{"formula": "Ag₂CdSnTeSe₃", "sg": "#8", "xc": "r²SCAN+rVV10", "volume [Å³/atom]": 28.9}
{"formula": "HgSn₄S₈", "sg": "#166", "xc": "r²SCANh", "volume [Å³/atom]": 24.7}
{"formula": "CuSe", "sg": "#63", "xc": "PBEsol", "volume [Å³/atom]": 19.0, "measured": "CuSe (P63/mmc): volume = 19.31 Å³/atom (diffraction)"}
{"formula": "Ce₂Zn", "sg": "#139", "xc": "r2SCAN", "volume [Å³/atom]": 27.9}
{"formula": "AgPbSbTe₃", "sg": "#156", "xc": "r²SCAN+rVV10", "volume [Å³/atom]": 30.1}
{"formula": "GaV₃O₈", "sg": "#8", "xc": "HSE06", "volume [Å³/atom]": 11.3}
{"formula": "MgTi₂O₂(PO₄)₂", "sg": "#14", "xc": "HSE06", "volume [Å³/atom]": 11.6}
{"formula": "Mg4ZnSe5", "sg": "P21", "xc": "r2SCAN", "volume [Å³/atom]": 25.6}
{"formula": "Ag₁₆Ga₈Al₈Se₃₁S", "sg": "#1", "xc": "HSEsol", "volume [Å³/atom]": 23.9}
{"formula": "La₄Sc₄CO₁₀", "sg": "#12", "xc": "r2SCAN", "volume [Å³/atom]": 14.0}
{"formula": "InGa₂N₃", "sg": "#36", "xc": "r²SCAN+rVV10", "volume [Å³/atom]": 12.5}
{"formula": "Mg15HgTe8S8", "sg": "C2", "xc": "HSEsol", "volume [Å³/atom]": 27.2}
{"formula": "Ag₁₆Cd₈PtSi₇O₃₂", "sg": "#1", "xc": "r2SCAN", "volume [Å³/atom]": 13.6}
{"formula": "Tl₄Nb₄O₁₃", "sg": "#216", "xc": "r2SCAN", "volume [Å³/atom]": 14.3}
{"formula": "Ba₂PI", "sg": "#166", "xc": "HSEsol", "volume [Å³/atom]": 39.2}
{"formula": "TbPt₂Cu₃", "sg": "#191", "xc": "r2SCAN", "volume [Å³/atom]": 15.9}
{"formula": "BaIn₂Te₄", "sg": "#97", "xc": "r²SCAN+rVV10", "volume [Å³/atom]": 37.4}
{"formula": "Sr2TmTaO6", "sg": "P21/c", "xc": "r2SCAN", "volume [Å³/atom]": 13.8, "measured": "volume = 13.90 Å³/atom (diffraction)"}
{"formula": "W₅Si₃", "sg": "#140", "xc": "r2SCAN", "volume [Å³/atom]": 14.5}
{"formula": "BaPtAu", "sg": "#187", "xc": "r2SCAN", "volume [Å³/atom]": 27.2}
{"formula": "Ba2MgTe3", "sg": "Pnma", "xc": "r²SCAN+rVV10", "volume [Å³/atom]": 37.2}
{"formula": "Ir₂ZnAl", "sg": "#123", "xc": "r2SCAN", "volume [Å³/atom]": 13.4}
{"formula": "Ca3Mg2Au2P4", "sg": "P-3m1", "xc": "HSE06", "volume [Å³/atom]": 21.2}
{"formula": "Cu₃Se₂S", "sg": "#44", "xc": "r²SCAN+rVV10", "volume [Å³/atom]": 18.9}